Simulation summary

crystal, symmetry, case, functional, remark, result, measured
MgSnPbTe3 (magnesium tin lead telluride), Imm2, -, r²SCAN, -, orientationally averaged effective hole mass (harmonic average) 0.138 m_e, -
CsNa2LaCl6 (cesium sodium lanthanum chloride), R3, -, GGA-PBEsol, without LO-TO splitting, maximum zone-center phonon frequency (no LO-TO splitting) 246 cm-1, -
Y2AlInO6 (yttrium aluminum indium oxide), Cm, biaxially strained by -1% in the (100) plane, r2SCAN+rVV10, -, elastic strain energy 2.290 meV/atom; mean in-plane stress (negative in compression) -2.921 GPa, -
Ta2CuAl intermetallic, I4/mmm, -, MS-B86bl, -, ΔH_f -0.1 eV per atom, -
CuTaAl6 intermetallic, P4/mmm, -, EAM (force field), without LO-TO splitting, maximum zone-center phonon frequency (no LO-TO splitting) 294 cm-1, -
Ta2Zr5 intermetallic, I4/mmm, -, HSE, -, wavenumber of the lowest-lying optical phonon at the Brillouin zone centre (negative if imaginary) 51.66 cm-1, -
PbBrI, P21/m, +2% biaxial strain in the (100) plane, HSE, -, calculated band gap 3.1 eV, -
Hf3Zr2TiSn2 intermetallic, Fmmm, -, HSE, -, DOS near E_F (about ±0.4 eV) 0.793 states/eV per atom; highest zone-center phonon frequency of the computed cell 193.4 cm-1; Zr5TiSn2–Hf5TiSn2 mixing energy (I4/mmm endmembers as reference) 0.084 meV/atom, -
PrCrO3, R-3c, -, PET-OMat-S (machine-learned potential), without LO-TO splitting, maximum zone-center phonon frequency (no LO-TO splitting) 692 cm-1, -
Pt3Cu2 intermetallic, P-3m1, -, SevenNet-l3i5 (machine-learned potential), -, mean atomic volume 14 Å³ per atom, -
Nb4Mo3Pt intermetallic, Pmmm, -, GGA-PBEsol, -, incompressibility 236 GPa, -
BiCuO4, Cmmm, +1% biaxial strain in the (001) plane, HSE, without LO-TO splitting, maximum zone-center phonon frequency (no LO-TO splitting) 694 cm-1, -
Cs2KTlF4, Cm, -, GGA-PBEsol, -, orientationally averaged effective hole mass (harmonic average) 1.013 m_e; G_Hill 6.66 GPa; Hill-averaged Young's modulus 17.82 GPa; highest zone-center phonon frequency of the computed cell 205.5 cm-1; Cs3TlF4–K3TlF4 mixing energy (R3m endmembers as reference) 25.69 meV/atom; Hill-averaged Poisson ratio 0.339, -
ferroelectric orthorhombic HfO2, -, biaxially strained by +1% in the (100) plane, mBJ, -, calculated lowest direct bandgap 6.169 eV, "unstrained HfO2 (monoclinic, P21/c): smallest direct gap = 5.61 eV (powder, 300 K, diffuse reflectance)"
BaCaMo2O8, I-4, -, r²SCAN, -, aggregate shear-wave velocity V_S 2.536 km/s; θ_D from the mean sound velocity 343.5 K, -
RbKTl2In4Te4, C2/m, -, rMGGAC, -, DOS near E_F (about ±0.4 eV) 0.249 states/eV per atom, -
Ba3BPO3, P63/mmc, -, r2SCAN+D3(BJ), -, ΔH_f -2.5 eV per atom, -
RbScCdF6, P312, -, r2SCAN+SOC, -, ΔH_f -3.4 eV per atom, -
ordered Ga0.625In0.375P, P3m1, -, r²SCAN, -, density ρ 4.383 g/cm3; mean nearest-neighbor separation 2.404 Å; a-axis length 3.960 Å; cell parameter along the c axis 26.24 Å; average nearest-neighbor distance at the 4-coordinate P site 2.439 Å, -
ScNb2Mn3 intermetallic, P4/mmm, P = 8 GPa, r2SCAN-L, "doubtful: the cells may be in different spin or electronic states, so their differences needn't come from the stated change", net magnetic moment μ 0.2 Bohr magnetons per atom, -
AuIrS2 (gold iridium sulfide), R-3m, -, optB88-vdW, -, ΔH_f -0.5 eV per atom, -
RhAsTe, P213, -, PET-OMAD-S (machine-learned potential), -, mean atomic volume 20 Å³ per atom, -
Mo3Ru2Cu intermetallic, P4/mmm, -, rev-vdW-DF2, -, DOS near E_F (about ±0.2 eV) 0.943 states/eV per atom, -
MgTe (magnesium telluride), Cm, -, vdW-DF-cx, -, mean atomic volume 34 Å³ per atom, MgTe (P63mc): volume = 32.42 Å³/atom (diffraction)